Computed values

* hexagonal KLiTe (No. 194): QSGW lowest direct quasiparticle bandgap at the QSGW level 4.83 eV
* orthorhombic BaBiO₂Cl (No. 63): QSGW lowest direct quasiparticle bandgap at the QSGW level 6.14 eV; vs measured: band gap = 3.71 eV (powder, UV-vis diffuse reflectance)
* orthorhombic Cs₂P₃ (No. 69): QSGW lowest direct quasiparticle bandgap at the QSGW level 2.46 eV
* chalcopyrite MgSiP2 (I-42d): QSGW lowest direct quasiparticle bandgap at the QSGW level 2.65 eV; vs measured: band gap = 2.03 eV (chalcopyrite, 298 K, pseudodirect, E perpendicular to c, photoconductivity)